Calculated properties

Q: What does LAK give for InWTiC in P63mc, no. 186?
A: The mean atomic volume is 15.1 Å3/atom.

Task: estimate the PET-OMAD-S (machine-learned potential) result for Li5AuO2Te in P4/mmm.
Answer: mean atomic volume 14.9 Å3/atom

Task: estimate the r2SCAN result for SnZnCuAgTe4 in I-4, no. 82.
Answer: mean atomic volume 30.4 Å3/atom

Task: estimate the PET-OMat-S (machine-learned potential) result for CrTa3 in P4/mmm, no. 123 (+2% biaxial strain in the (100) plane).
Answer: mean atomic volume 16.9 Å3/atom

Q: What does PET-MAD-S 1.6 (machine-learned potential) give for ordered AuAlS0.5Te0.5Se in C2, no. 5?
A: The mean atomic volume is 24.5 Å3/atom.

Q: What does MACE-MPA-0 (machine-learned potential) give for Ce4Mn4SiGe3 in I4mm (at 10 GPa)?
A: The mean atomic volume is 17.3 Å3/atom.

Q: What does r2SCAN give for LaCN2I in P21/m?
A: The mean atomic volume is 18.8 Å3/atom.

Q: What does N12 give for MgNb2O5 in Cmcm?
A: The mean atomic volume is 12.2 Å3/atom.

Task: estimate the OFR2 result for NiCo7Ti4 in P2/m, no. 10 (at 20 GPa).
Answer: mean atomic volume 10.9 Å3/atom

Q: What does r2SCAN give for SnGe3S8 in C2?
A: The mean atomic volume is 25.4 Å3/atom.

Q: What does PBEsol give for WNb2Mo3 in Amm2?
A: The mean atomic volume is 16.0 Å3/atom.

Task: estimate the PBEsol result for Pt2AlGaGe2 in P-4m2.
Answer: mean atomic volume 17.4 Å3/atom

Q: What does HSE06 give for ZnPt5 in C2/m?
A: The mean atomic volume is 14.9 Å3/atom.

Task: estimate the r2SCAN result for CdSiF6 in R-3, no. 148.
Answer: mean atomic volume 12.3 Å3/atom

Task: estimate the r2SCAN result for TeS in P63/mmc, no. 194.
Answer: mean atomic volume 23.1 Å3/atom

Q: What does r2SCAN give for C40 titanium disilicide?
A: The mean atomic volume is 14.0 Å3/atom.
Experiment gives TiSi2 (Fddd) a volume of 14.14 Å³/atom (diffraction).

Task: estimate the SevenNet-l3i5 (machine-learned potential) result for epsilon-tantalum nitride in P-62m, no. 189.
Answer: mean atomic volume 11.6 Å3/atom
In experiments on it, the volume is 11.34 Å³/atom (diffraction).

Task: estimate the BLYP result for cadmium aluminum selenide (CdAl2Se4) in Cccm, no. 66.
Answer: mean atomic volume 27.5 Å3/atom
In experiments on CdAl2Se4 (I-4), the volume is 25.20 Å³/atom (diffraction).

Task: estimate the OFR2 result for Hf3Sb in Pm-3n, no. 223.
Answer: mean atomic volume 20.9 Å3/atom

Task: estimate the HSE06 result for GaPdLaN in P4/nmm, no. 129.
Answer: mean atomic volume 17.6 Å3/atom

Q: What does HSE06 give for Pb2C in I-4m2, no. 119?
A: The mean atomic volume is 24.6 Å3/atom.

Q: What does MACE-MPA-0+D3(BJ) (machine-learned potential) give for rhombohedral antimony telluride in R-3m, no. 166 (-1.6% uniaxial strain along [1-100])?
A: The mean atomic volume is 31.4 Å3/atom.
When unstrained Sb2Te3 (R-3m) is measured, the volume is 31.24 Å³/atom (diffraction).

Task: estimate the LDA result for Hg3K6O in C2/m, no. 12.
Answer: mean atomic volume 33.2 Å3/atom

Task: estimate the PBEsol result for magnesium selenide (MgSe) in R3m, no. 160 (+3% uniaxial strain along [1-100]).
Answer: mean atomic volume 26.4 Å3/atom